Computed values

1. LaRh (Cmcm), geometry: r2SCAN: RPA E<sub>form</sub> -0.61 eV/atom [observed: formation enthalpy = -113 kJ/mol (298 K, high temperature calorimetry)]
2. cubic SnTe, r2SCAN+rVV10 optimized structure: HSE06 calculated E<sub>gap</sub> 0.17 eV [observed: band gap = 0.18 eV (NaCl type, at L)]
3. EuVO4 (I41/amd), on the r2SCAN structure: LC-ωPBE calculated E<sub>gap</sub> 8.82 eV
4. Aurivillius-phase SrBi<sub>2</sub>Nb<sub>2</sub>O<sub>9</sub> (Cmc2<sub>1</sub>): r2SCAN cell volume per atom 13.9 Å3/atom [observed: volume = 13.53 Å³/atom (diffraction)]
5. orthorhombic CaH<sub>2</sub>: LDA cell volume per atom 10.9 Å3/atom [observed: volume = 12.25 Å³/atom (150 K, diffraction)]
6. NaB<sub>15</sub> (Imma): r²SCANh calculated E<sub>gap</sub> 0.41 eV
7. rock-salt InTe: r²SCAN+rVV10 (remark: without LO-TO splitting) top zone-centre optical mode 88 cm^-1
8. β-FeSe (P4/nmm): PBE+U (remark: in its own antiferromagnetic order) total magnetic moment per atom 0.00 Bohr magnetons per atom
9. Cs<sub>2</sub>Hg<sub>3</sub>S<sub>4</sub> (Ibam): LDA length of lattice vector a 6.193 Å, length of lattice vector b 11.402 Å, lattice parameter c 13.888 Å [observed: a = 6.278, b = 11.601, c = 14.431 Å (293 K, diffraction, on the paper's own axes)]
10. calcite-type FeBO<sub>3</sub> (R-3c): HSE06 length of lattice vector a 4.619 Å, lattice parameter c 14.533 Å [observed: a = 4.626, c = 14.493 Å (rhombohedral calcite structure, single crystal)]
11. GdB<sub>6</sub> (Pm-3m): r2SCAN (remark: in its own antiferromagnetic order) total magnetic moment per atom 0.00 Bohr magnetons per atom
12. B2 PdAl (Pm-3m): r²SCAN+D4 length of lattice vector a 3.042 Å [observed: a = 3.036 Å (CsCl type, high-temperature phase)]
13. CsLiSO<sub>4</sub> (Pnma): AM05 cell volume per atom 16.8 Å3/atom [observed: volume = 16.19 Å³/atom (diffraction)]
14. B1 CaO: rev-vdW-DF2 c<sub>33</sub> 225 GPa, c<sub>44</sub> 77.0 GPa, c<sub>66</sub> 77.0 GPa [observed: C44 = 81 GPa (NaCl type, single crystal, 298 K, adiabatic)]
15. CsB<sub>3</sub>O<sub>5</sub> (P2<sub>1</sub>2<sub>1</sub>2<sub>1</sub>): rev-vdW-DF2 cell volume per atom 13.5 Å3/atom [observed: volume = 13.35 Å³/atom (diffraction)]
16. K<sub>2</sub>EuSiSe<sub>5</sub> (P2<sub>1</sub>/c): LAK total magnetic moment per atom 0.78 Bohr magnetons per atom
17. BaV<sub>6</sub>O<sub>11</sub> (P6<sub>3</sub>/mmc): r²SCAN+D4 cell volume per atom 10.6 Å3/atom
18. rock-salt SrO (Fm-3m): r²SCANh c<sub>33</sub> 187 GPa, c<sub>44</sub> 56.4 GPa, c<sub>66</sub> 56.4 GPa [observed: C44 = 56 GPa (NaCl type, single crystal, 298 K, adiabatic)]
19. AsSeI (P21/c), on the r2SCAN+rVV10 structure: HSE06 with spin-orbit coupling calculated smallest direct band-gap energy E<sub>g</sub>,dir 2.05 eV
20. cubic Laves phase NbCr<sub>2</sub>: RPBE spin moment at the Nb site 0.00 μ_B, spin moment at the Cr site 0.00 μ_B
21. HgIn<sub>2</sub>Te<sub>4</sub> (I-42m), r2SCAN+rVV10 optimized structure: HSE06 calculated E<sub>gap</sub> 1.16 eV [observed: band gap = 0.9 eV (defect stannite, single crystal, 300 K, direct, E perpendicular to c, electroreflectance)]
22. α-V2O5 (Pmmn): HSEsol cell volume per atom 12.7 Å3/atom [observed: volume = 12.80 Å³/atom (292 K, diffraction)]
23. orthorhombic EuF<sub>3</sub>: r²SCAN+rVV10 spin moment at the Eu site 5.90 μ_B
24. Na<sub>6</sub>Si<sub>3</sub>OS<sub>8</sub> (P2<sub>1</sub>/c): BLYP E<sub>form</sub> -1.27 eV/atom